PbZn3Se2Te2 [R3m, rhombohedral] by r2SCAN+rVV10 => atomic volume 28.3 Å³ per atom
AgInSe2 [R-3m, rhombohedral], +1.5% strain applied along the [1-100] axis by DFT-LDA => atomic volume 21.3 Å³ per atom; vs experiment: unstrained AgInSe2 (I-42d): volume = 27.27 Å³/atom (diffraction)
NiTe2 [Pnnm] by HSE06 hybrid DFT => min. optical phonon freq. at Γ (imag. as negative) 55.44 cm^-1
alpha-quartz SiO2 by HSE06 hybrid DFT => theoretical lowest direct band-gap energy E_dir 8.026 eV; vs experiment: SiO2 (P42/mnm): optical gap = 8.75 eV (single crystal, 290 K, optical absorption threshold)
CdSiN2 [I-42d, tetragonal] by HSE06 hybrid DFT => theoretical band gap 2.90 eV
ordered In0.6Al0.4P [Imm2, orthorhombic] by PBEsol+D3(BJ) (remark: doubtful: it includes the strain energy of another functional's geometry) => enthalpy of formation -0.29 eV per atom
MgCdHg2Se4 [I-42m, tetragonal] by MS-B86bl => harmonic mean of the directional hole effective masses 0.157 m₀
ordered Hg0.5Zn0.5S [Pna21, orthorhombic] by r2SCAN meta-GGA => atomic volume 22.5 Å³ per atom
In2Ga2NAs3 [Cm] by DFT (PBEsol) => polycrystalline longitudinal sound velocity 4.545 km s⁻¹, aggregate shear-wave velocity VS 2.459 km s⁻¹, Debye temperature from elastic wave velocities 292.8 K
ZrTiC2 [P-3m1] by r2SCAN meta-GGA => density of states N(E) averaged over approximately EF ± 0.2 eV 0.148 states/eV per atom
ZrPtSe2Te2 [P3m1, trigonal] by r2SCAN+rVV10 => unit-cell edge length a 3.872 Å, c 11.94 Å, mass density 7.493 g cm⁻³, mean NN distance 2.680 Å
CsLiZnF6 [P312, trigonal] by DFT (PBEsol) => K0 23 GPa
MgLa2SnO6 [R-3, rhombohedral] by r2SCAN meta-GGA => unit-cell edge length a 5.708 Å, c 13.71 Å, mass density 6.656 g cm⁻³, mean NN distance 2.120 Å
Mo2P3 [P-6m2, hexagonal] by mBEEF => density of states N(E) averaged over approximately EF ± 0.2 eV 0.183 states/eV per atom
MgZnI3Br [P1, triclinic] by HSE06+D3(BJ) (remark: doubtful) => harmonic mean of the directional hole effective masses 1.056 m₀
PbSc2RuO6 [R3, rhombohedral], biaxial ε∥ = +2%, (0001) plane by SevenNet-l3i5 (machine-learned potential) => strain energy 6.965 meV atom⁻¹, mean in-plane stress σ∥ (positive = tensile) 4.301 GPa
BaMgPd2 [R-3m] by HSE06 hybrid DFT => atomic volume 25.3 Å³ per atom
Ga4S4TeSe [Imm2, orthorhombic] by DFT (PBEsol) => CBM effective mass 0.41 m₀
K2MgSnS4 [I-42m, tetragonal], constrained to the K2MgGeS4 lattice by DFT (PBEsol) (remark: without LO-TO splitting) => highest Γ-point phonon frequency 380 cm^-1
Nb4AlSiC2 [P-6m2, hexagonal] by DFT-LDA => density of states N(E) averaged over approximately EF ± 0.2 eV 0.348 states/eV per atom
VAu4 [I4/m, tetragonal] by DFT (PBEsol) (remark: not the ground state) => enthalpy of formation -0.01 eV per atom
ZnAlSbTe [R3m, rhombohedral], +2% strain applied along the [1-100] axis by r2SCAN meta-GGA => unit-cell edge length a 4.407 Å, c 21.20 Å, mass density 4.837 g cm⁻³, mean NN distance 2.642 Å, minimum first-shell coordination distance d_min of Sb 2.617 Å, maximum first-shell Sb–neighbour separation r_max 2.677 Å
B2 RuAl [Pm-3m], +1.5% biaxial strain in the (110) plane, other dimensions held by DFT (PBEsol) => density of states N(E) averaged over approximately EF ± 0.2 eV 0.814 states/eV per atom, average Fermi velocity 5.470 10⁵ m/s, strain energy 9.331 meV atom⁻¹, mean in-plane stress σ∥ (positive = tensile) 7.223 GPa
CNH6F [R3m], +1.5% biaxial strain in the (0001) plane by HSE06+D3 => min. optical phonon freq. at Γ (imag. as negative) 129.8 cm^-1